DFT results

Task: estimate the PBEsol result for Sr2TiRuO6 in P4/mmm.
Answer: DOS within ~0.2 eV of EF 0.343 states/eV per atom

Q: What does PBE give for hcp zirconium?
A: The DOS within ~0.2 eV of EF is 1.036 states/eV per atom.

Q: What does r2SCAN give for CrPAs in C2/m (+3% shear strain between [010] and [001])?
A: The DOS within ~0.2 eV of EF is 0.199 states/eV per atom.

Task: estimate the r2SCAN result for EuGe2-type calcium disilicide.
Answer: DOS within ~0.2 eV of EF 0.152 states/eV per atom

Task: estimate the PBEsol result for Sn2GeC in P-4m2.
Answer: DOS within ~0.2 eV of EF 0.180 states/eV per atom and mean magnitude of the group velocity on the Fermi surface 3.905 10⁵ m/s

Task: estimate the PBE result for layered MoLiO2 in R-3m.
Answer: DOS within ~0.2 eV of EF 0.257 states/eV per atom and mean magnitude of the group velocity on the Fermi surface 6.347 10⁵ m/s

Task: estimate the PBE result for TiSnSe4 in P-3m1.
Answer: DOS within ~0.2 eV of EF 0.155 states/eV per atom

Q: What does PBE give for FeO in P42/mmc (remark: not the ground state)?
A: The DOS within ~0.2 eV of EF is 0.918 states/eV per atom, the mean magnitude of the group velocity on the Fermi surface is 1.808 10⁵ m/s, the spin polarization near the Fermi level is -61.94 % and the largest local magnetic moment (spin contribution) is 2.080 μ_B.
In the lab, FeO (Fm-3m) shows an ordered moment of 4.03 μB (for Fe, for the composition Fe₀.₉₉O, at 8 K, by neutron diffraction, on a powder).